Computed values

| Formula | Symmetry | Case | experimental value | Functional | Mean atomic volume [Å³ per atom] |
|---|---|---|---|---|---|
| Ta$_{2}$ZrWGe$_{2}$ | #107 | - | - | HSE12s | 17 |
| SnGaAlMgAs$_{4}$ | #82 | at 1 GPa | - | HSE | 25 |
| Cr$_{2}$CP$_{2}$ | #166 | - | - | vdW-DF3-opt2 | 11 |
| ZnMg$_{5}$S$_{2}$Te$_{4}$ | #156 | - | - | PET-MAD-S 1.6 (machine-learned potential) | 29 |
| Sn2PbSi | P3m1 | at 3 GPa | - | GGA-PBEsol | 30 |
| PbCd$_{3}$Te$_{4}$ | #25 | - | - | PET-MAD-S 1.6 (machine-learned potential) | 38 |
| wurtzite InP | P63mc | -3% biaxial strain in the (10-10) plane | unstrained InP (F-43m): volume = 25.41 Å³/atom (diffraction) | GFN1-xTB (tight binding) | 26 |
| chalcopyrite BeSiN$_{2}$ | - | +1% biaxial strain in the (110) plane | unstrained BeSiN2 (Pna21): volume = 8.36 Å³/atom (diffraction) | PET-MAD-S 1.6 (machine-learned potential) | 8 |